Calculated properties

We ran HSE06 with spin-orbit coupling where it matters, at 300 K on Al5As3Se3 (space group Pmm2) (carriers: holes) and found that its HSE06 hole DOS mass is 2.32 m_0.
Measurements on CuInSnS4 (cubic, Fd-3m) find a density of 4.86 g/cm³ (direct density measurement). We ran r2SCAN on CuInSnS4 (space group Imma) and found that its crystallographic density Dx is 4.85 g/cm³, its formation energy with respect to competing phases is -17 meV atom⁻¹ and its cohesive energy (E_coh) is 3.63 eV per atom.
When N3PZn2 (Cmc21) is measured, the band gap is 3.7 eV (powder, diffuse reflectance). We ran DD-r²SCANH with spin-orbit coupling on wurtzite-derived N3PZn2 and found that its calculated bandgap energy is 4.82 eV.
When RbSn (space group I4_1/acd, tetragonal) is calculated with r2SCAN, the r2SCAN-BTE κl ∥ a at 300 K is 0.29 W m⁻¹ K⁻¹, the phonon thermal conductivity along b at 300 K from r²SCAN Boltzmann transport calculations is 0.29 W m⁻¹ K⁻¹, the κL along c at 300 K (r2SCAN-BTE) is 0.28 W m⁻¹ K⁻¹, the phonon mean free path at 50% cumulative lattice thermal conductivity at 300 K (BTE, r2SCAN) is 12.5 nm, the isotopically pure average lattice thermal conductivity at 300 K (r2SCAN, BTE) is 0.29 W m⁻¹ K⁻¹ and the proportion of heat-carrying phonon scattering due to four-phonon interactions in an r2SCAN BTE calculation at 300 K is 9.6 %.
When a (10-10)-oriented Ba2Cd6Sn3 surface (space group P-62m, hexagonal) is calculated with r2SCAN, the surface energy σ is 0.56 J m-2.
Experimentally, La(IO3)3 (phase not stated) has a formation enthalpy of -1397 kJ/mol (298.15 K). When La(IO3)3 (space group Cc) is calculated with r2SCAN, the E_f is -1.06 eV per atom.
When As4HfLu3 (space group Cmmm, orthorhombic) is calculated with r2SCAN, the magnetic moment is 0.00 μ_B/atom.
When Fe2MoO9Sr3 (space group C2/m, monoclinic) is calculated with r2SCAN, the E_f is -2.54 eV per atom.
Measurements on FGdS (P4/nmm) find a volume of 16.75 Å³/atom (diffraction). We ran r2SCAN on FGdS (space group P4/nmm, tetragonal) and found that its V/N is 16.8 Å³ per atom.
When GeOsSc (space group P-62m, hexagonal) is calculated with r2SCAN, the E_f is -0.69 eV per atom.
We ran r²SCAN+rVV10 on the (310) surface of Mg2ZnTe3 (space group Cmc21) and found that its surface energy σ is 0.41 J m-2.
When MgFeTi(PO4)3 (space group R3c) is calculated with r²SCAN+U, the magnetic moment is 0.00 μ_B/atom.